Calculated properties

When ZnHfO2F2 (Cm) is calculated with PBEsol, the cell volume per atom is 11.0 Å³ per atom.
When potassium germanium triiodide (KGeI3) (R3m, rhombohedral) is calculated with r2SCAN (remark: doubtful), the cell volume per atom is 44.6 Å³ per atom.
We ran PBEsol on SnPbF4 (P4/mmm, tetragonal) and found that its cell volume per atom is 16.6 Å³ per atom.
We ran PBEsol on Ir2PtPdSi4 (Pm, monoclinic) and found that its cell volume per atom is 14.4 Å³ per atom.
We ran MACE-MPA-0 (machine-learned potential) on MnSTe (Pca21, orthorhombic) and found that its cell volume per atom is 20.5 Å³ per atom.
We ran PBEsol on ScInGaAlS6 (Cm, monoclinic) and found that its cell volume per atom is 21.3 Å³ per atom.
When W2MoS6 (Cm, monoclinic) is calculated with PBE+D3(BJ), the cell volume per atom is 17.3 Å³ per atom.
When HfO2 (P42/nmc) is calculated with r2SCAN, the cell volume per atom is 11.1 Å³ per atom. In experiments on HfO2 (P21/c), the volume is 11.53 Å³/atom (diffraction).
We ran GFN1-xTB (tight binding) on diamond-cubic germanium (Fd-3m, cubic) and found that its cell volume per atom is 24.4 Å³ per atom. As measured, Ge (Fd-3m) has a volume of 22.64 Å³/atom (298 K, diffraction).
When wolfram (W) (Im-3m, cubic) is calculated with AM05, the cell volume per atom is 15.4 Å³ per atom. Measurements on it find a volume of 15.85 Å³/atom (diffraction).
We ran PBE on Hg2PBr (R3m, rhombohedral) and found that its cell volume per atom is 31.8 Å³ per atom.
When GaAl2P2As (Imm2) is calculated with SevenNet-l3i5 (machine-learned potential), the cell volume per atom is 21.6 Å³ per atom.
We ran PET-MAD-S 1.6 (machine-learned potential) on Cd5SSe2Te2 (R3m) and found that its cell volume per atom is 30.5 Å³ per atom.
We ran r2SCAN on Al3GaP3As (Cm, monoclinic) and found that its cell volume per atom is 21.0 Å³ per atom.
When MgPb (Pmma) is calculated with PET-MAD-S 1.6 (machine-learned potential) (remark: doubtful), the cell volume per atom is 25.6 Å³ per atom.
We ran PBE on TiVO4 (Cmmm, orthorhombic) and found that its cell volume per atom is 10.4 Å³ per atom.
We ran LDA on HfTaZr6Si8 (Pm) and found that its cell volume per atom is 16.6 Å³ per atom.
When L10 NiPt (P4/mmm, tetragonal) is calculated with PBE, the cell volume per atom is 13.4 Å³ per atom.
We ran SevenNet-0 (machine-learned potential) on Th4O4SeS3 (I4mm, tetragonal) and found that its cell volume per atom is 18.4 Å³ per atom.
We ran PBE on HfPtSi2 (Pmc21, orthorhombic) and found that its cell volume per atom is 16.7 Å³ per atom.
When 4H hexagonal elemental silver is calculated with PET-OMAD-S (machine-learned potential), the cell volume per atom is 16.6 Å³ per atom. Experiment gives it a volume of 18.04 Å³/atom (diffraction).
We ran PET-MAD-S 1.6+D3(BJ) (machine-learned potential) on W2Se3Te (P21/m) and found that its cell volume per atom is 22.0 Å³ per atom.
When BaSrTiHfO6 (I-4) is calculated with PBEsol, the cell volume per atom is 13.0 Å³ per atom.
We ran PET-OMat-S (machine-learned potential) on MgZn3Si4N8 (P1) and found that its cell volume per atom is 10.6 Å³ per atom.